DFT results

crystal  space group  system  method  remark  result  lab value
tetragonal Ba2 Nb5 O9  #123  biaxially strained by +2% in the (001) plane  HSE  -  electronic density of states near the Fermi level (within about 0.4 eV) 0.121 states/eV per atom; E$_{strain}$ 14.04 meV per atom; average in-plane stress (tensile positive) 8.196 GPa  -
C6H18Cl4P2Si  P21/c  at 1 GPa  TASK  -  computed smallest valence-to-conduction band gap at the same k-point 5.854 eV  -
cubic Mg7 Sn1  #225  biaxially strained by +2% in the (001) plane  PET-MAD-S 1.6 (machine-learned potential)  -  E$_{strain}$ 2.814 meV per atom; average in-plane stress (tensile positive) 0.915 GPa  -
cubic Au2 Mn1 Sn1  #225  -  GGA-PBEsol  without LO-TO splitting  highest phonon wavenumber at q = 0 (without LO–TO splitting) 131 cm-1  -
triclinic Cl10 H6 Pb4 Si4  #2  -3.6% [100] uniaxial strain  B3PW91  -  computed energy band gap 3.30 eV  -
tetragonal Al8 Cu1  #139  -  PET-OMat-S (machine-learned potential)  -  lowest ω$_{opt}$(Γ) (< 0 if imaginary) 66.90 cm-1  -
monoclinic S1 Sb2 Te2  #10  -  rev-vdW-DF2  -  bulk modulus B 34 GPa  -
hexagonal Ta1 Ti5  #189  -1.2% [0001] uniaxial strain  HSE12s  -  electronic density of states near the Fermi level (within about 0.2 eV) 0.957 states/eV per atom; E$_{strain}$ 1.702 meV per atom; uniaxial stress (tension positive) -2.788 GPa  -
Ta2Ru4CoNi  P4/mmm  -1% uniaxial strain along [001]  HSE  -  electronic density of states near the Fermi level (within about 0.2 eV) 0.604 states/eV per atom  -
tetragonal La1 Sn2 Ta2  #139  -  LDA  -  electronic density of states near the Fermi level (within about 0.2 eV) 0.385 states/eV per atom  -
rhombohedral Al2 Ga2 N7 Sc3  #160  at the lattice parameters of Sc$_{3}$In$_{2}$Al$_{2}$N$_{7}$  r²SCAN  -  computed smallest valence-to-conduction band gap at the same k-point 1.721 eV  -
rhombohedral Cl1 Cs1 S3  #160  -  AM05  -  E$_{form}$ -0.50 eV per atom  -
cubic In2 Ir1  #225  at the lattice parameters of IrPb$_{2}$  BLYP  -  electronic density of states near the Fermi level (within about 0.2 eV) 0.628 states/eV per atom; average Fermi velocity 6.601 10⁵ m/s; polycrystalline shear modulus in the Voigt-Reuss-Hill approximation 19.56 GPa; VRH-averaged elastic modulus E 48.07 GPa; C11 58.26 GPa; C12 15.12 GPa  -
FeAu5Ag2  I4/mmm  -  WC  -  net spin moment 0.41 μB per atom  -
orthorhombic Ag1 S3 Sn1 Tl1  #63  biaxially strained by +0.8% in the (001) plane  PET-OMAD-S (machine-learned potential)  -  V/N 23.0 Å³ per atom  -
cubic Bi1 F6 Tl1  #225  +2.4% [001] uniaxial strain  r²SCAN  -  electron effective mass 0.43 m_e  -
ZnSiO3  R32  -1.5% biaxial strain in the (0001) plane, other dimensions held  PBEsol+D3  -  electron effective mass 0.33 m_e  -
tetragonal Cd2 Mg1 O5 Zn2  #119  biaxially strained by -1.6% in the (001) plane  MACE-MPA-0 (machine-learned potential)  -  V/N 13.9 Å³ per atom  -
tetragonal Ca2 Hf1 O6 Ti1  #87  at a pressure of 6 GPa  GLLB-SC  doubtful  m$_{h}$* (harmonic average over directions) 0.889 m_e  -
monoclinic Ge7 Se6 Te1  #12  at a pressure of 3 GPa  r²SCAN  -  first-shell Se bond distance (max.) 2.831 Å; volumetric strain -4.545 %  -
tetragonal Rh2 W1  #139  -  HSE12s  without LO-TO splitting  highest phonon wavenumber at q = 0 (without LO–TO splitting) 231 cm-1  -
cubic In3 S4  #227  -  PET-MAD-S 1.6 (machine-learned potential)  -  V/N 24.1 Å³ per atom  volume = 22.02 Å³/atom (diffraction)
tetragonal Ba1 O12 Sr3 Zr4  #111  biaxially strained by -0.5% in the (001) plane  PET-OMAD-S (machine-learned potential)  -  E$_{strain}$ 0.605 meV per atom; average in-plane stress (tensile positive) -1.395 GPa  -
Gd2AgZn  P4/mmm  +1% biaxial strain in the (001) plane  PBEsol+U  -  electronic density of states near the Fermi level (within about 0.2 eV) 0.708 states/eV per atom; average Fermi velocity 3.640 10⁵ m/s; spin polarisation in the vicinity of the Fermi level 24.69 %; largest local magnetic moment (spin contribution) 7.024 μB  -
tetragonal Al1 Au1 W2  #139  -  GGA-PBEsol  without LO-TO splitting  highest phonon wavenumber at q = 0 (without LO–TO splitting) 286 cm-1  -
tetragonal Al4 Au3 Ge1 La2  #115  -3% strain along [100], no Poisson relaxation  PET-OMat-S (machine-learned potential)  -  E$_{strain}$ 8.828 meV per atom; uniaxial stress (tension positive) -4.585 GPa  -
triclinic Br1 Te1  #2  at the lattice parameters of TeI  r2SCAN+D3(BJ)  -  mean nearest-neighbour (NN) spacing 2.754 Å; d$_{avg}$ (Br site to first-shell neighbours) 2.815 Å  -
monoclinic Ir1 Nb5  #12  -  HSE  -  electronic density of states near the Fermi level (within about 0.2 eV) 0.444 states/eV per atom  -
trigonal Cd2 Mg3 Se6 Zn1  #156  -  r²SCAN  -  V/N 26.5 Å³ per atom  -
orthorhombic Ca2 Pd2 Zn1  #71  -  rMS-RPBEl  doubtful: it includes the strain energy of another functional's geometry  E$_{form}$ -0.63 eV per atom  -
triclinic Ag1 Hg2 In1 S2 Se2  #1  -  r²SCAN  -  V/N 27.0 Å³ per atom  -
orthorhombic In1 Pb1 Pt10  #47  -  PET-MAD-S 1.6 (machine-learned potential)  -  V/N 16.3 Å³ per atom  -